Computed values

Q: What does r2SCAN+D3(BJ) give for a neutral vacant S site (site 4 of 6) in trigonal Nb2S3Se in P3m1, No. 156 (pure-element reservoirs, 36-atom supercell)?
A: The defect formation energy is 2.46 eV.

Task: estimate the MACE-MPA-0+D3(BJ) (machine-learned potential) result for a neutral vacant Mg site in rhombohedral MgGeN2 in R-3m, No. 166 (pure-element reservoirs, 28-atom supercell).
Answer: defect formation energy 3.68 eV

Q: What does r2SCAN+D3(BJ) give for a neutral Ta-on-Zr antisite in TaZrS4 in P2/m (24-atom cell, from the pure elements)?
A: The defect formation energy is 1.83 eV.

Task: estimate the PBE+D3(BJ) result for a neutral Mo vacancy (next to 6 S) in WMoS2Te2 in P3m1 (36-atom cell, from the pure elements).
Answer: defect formation energy 5.90 eV

Task: estimate the DFT (PBEsol) result for the neutral La self-interstitial in hexagonal CeLaCl6 in P-6, No. 174 (pure-element reservoirs, 24-atom supercell).
Answer: defect formation energy 0.36 eV

Task: estimate the PBE+D3(BJ) result for the neutral H interstitial in AlN (supercell of 36 atoms, under aluminum-rich conditions) (remark: doubtful: it includes the strain energy of another functional's geometry).
Answer: defect formation energy 2.71 eV

Task: estimate the DFT-LDA result for a neutral vacant As site (site 1 of 6) in triclinic AlInAs2 in P1, No. 1 (pure-element reservoirs, 24-atom supercell) (remark: doubtful: it includes the strain energy of another functional's geometry).
Answer: defect formation energy 3.45 eV

Task: estimate the DFT (PBE) result for the neutral P self-interstitial in triclinic InAlGa10P10As2 in P1, No. 1 (pure-element reservoirs, 24-atom supercell) (remark: doubtful: it includes the strain energy of another functional's geometry).
Answer: defect formation energy 2.79 eV

Task: estimate the SevenNet-0 (machine-learned potential) result for a neutral vacant O site (3-fold site) in tetragonal TiZr2HfO8 in P-42m, No. 111 (pure-element reservoirs, 24-atom supercell).
Answer: defect formation energy 5.87 eV

Q: What does PBE+D3(BJ) give for a neutral vacant O site (site 5 of 6) in triclinic SnSiGeO6 in P1, No. 1 (pure-element reservoirs, 27-atom supercell) (remark: doubtful: it includes the strain energy of another functional's geometry)?
A: The defect formation energy is 3.67 eV.

Q: What does DFT (PBE) give for a neutral vacant O site (site 1 of 3) in monoclinic AlInO3 in C2/m, No. 12 (pure-element reservoirs, 30-atom supercell) (remark: doubtful: it includes the strain energy of another functional's geometry)?
A: The defect formation energy is 4.25 eV.

Task: estimate the PET-OMat-S (machine-learned potential) result for a neutral Cr vacancy in alpha-Cr (pure-element reservoirs, 32-atom supercell).
Answer: defect formation energy 2.91 eV
Experiment gives Cr (Im-3m) a vacancy formation energy of 2 eV (give or take 0.2, from 296 to 2,049 K, by positron annihilation).